Within DFT (r2SCAN), a neutral Si vacancy (4-fold site) in γ-Si3N4 in Fd-3m (28-atom cell) is found to have a calculated maximum bandgap in the neighbourhood of the Fermi energy of 2.329 eV and a calculated highest occupied to lowest unoccupied eigenvalue gap of 0.897 eV. Experimentally, undoped Si3N4 (cubic spinel, Fd-3m) has a band gap of 4.8 eV (powder, soft X-ray absorption and emission spectroscopy). Within PET-OMAD-S (machine-learned potential), a nanosheet of ordered GaTe0.375Se0.125S0.5 is found to have a formation energy per atom of -0.48 eV per atom.